1. CsCl-type HfCo: GGA-PBE (remark: not the ground state; doubtful) total magnetic moment per atom 0.30 μB per atom
2. tetragonal NbNi12Ga3 in P4/mmm: GGA-PBE total magnetic moment per atom 0.09 μB per atom
3. rhombohedral NiFe3O6 in R3: r²SCAN total magnetic moment per atom 1.22 μB per atom
4. CdNi3O4 in Pm-3m: GGA-PBE total magnetic moment per atom 0.73 μB per atom
5. tetragonal GdRu2Ge2 in I4/mmm, fixed GdFe2Ge2 cell: GGA-PBEsol (remark: doubtful) total magnetic moment per atom 1.42 μB per atom [lab value: unstrained GdRu2Ge2 (I4/mmm): saturation moment per atom 1.4 μB (in a saturating field, 2 K, vibrating-sample magnetometry)]
6. CdNiTiTe4, ultrathin sheet, strained +0.5% along both in-plane axes: GGA-PBEsol total magnetic moment per atom 0.00 μB per atom
7. SrRuO3 in I4/mcm, -0.8% biaxial strain in the (100) plane: GGA-PBE total magnetic moment per atom 0.36 μB per atom [lab value: unstrained SrRuO3 (orthorhombic): saturation moment per atom 0.28 μB (low temperature)]
8. orthorhombic TiTaNbCo9 in Amm2, -1% [100] uniaxial strain: GGA-PBE (remark: doubtful: the cells may be in different spin or electronic states, so their differences needn't come from the stated change) total magnetic moment per atom 0.00 μB per atom
9. rhombohedral NiO in R-3m, biaxially strained by +1.5% in the (0001) plane: AM05 total magnetic moment per atom 0.00 μB per atom
10. FeSi in C2/m: GGA-PBE total magnetic moment per atom 0.54 μB per atom [lab value: FeSi (phase not stated): saturation moment per atom 0.1 μB (5 K, disordered alloy, per Fe atom, magnetisation measurements)]
11. AgVO2F2 in P21/m: PBE+U total magnetic moment per atom 0.00 μB per atom
12. Ni: MS2 total magnetic moment per atom 0.77 μB per atom [lab value: saturation moment per atom 0.6 μB (bulk)]
13. cubic ZnMn2Se4 in Fd-3m, biaxially strained by -1.5% in the (001) plane: GGA-PBE total magnetic moment per atom 1.11 μB per atom
14. monoclinic Li4BiCo3O8 in C2/m: PBE+U total magnetic moment per atom 0.13 μB per atom
15. tetragonal Co2PtNi in P4/mmm: GGA-PBEsol total magnetic moment per atom 1.16 μB per atom
16. PdPtNi2 in P2/m, on the lattice of CoPtNi2: GGA-PBEsol total magnetic moment per atom 0.46 μB per atom
17. cubic TiNiGe in F-43m, fixed TiNiSn cell: GGA-PBE total magnetic moment per atom 0.00 μB per atom
18. tetragonal Ni4MnFe3 in I4/mmm: GGA-PBEsol total magnetic moment per atom 1.70 μB per atom
19. trigonal HfMo2ReS8 in P3m1, under uniaxial strain of -4.5% in the [0001] direction, other dimensions fixed: DFT-LDA total magnetic moment per atom 0.01 μB per atom
20. tetragonal TiReFeIr in P4mm: DFT-LDA (remark: doubtful) total magnetic moment per atom 0.24 μB per atom
21. W2MnFe in P4/mmm, on the lattice of V2MnFe: DFT-LDA total magnetic moment per atom 0.42 μB per atom
22. cubic MnCd2Al in Fm-3m: r²SCAN total magnetic moment per atom 0.99 μB per atom
23. tetragonal CoNi6Cu in P4/mmm, +0.8% [001] uniaxial strain: GGA-PBEsol total magnetic moment per atom 0.67 μB per atom
24. hexagonal VNbS2Se2 in P-6m2, at 1.5 GPa: WC total magnetic moment per atom 0.14 μB per atom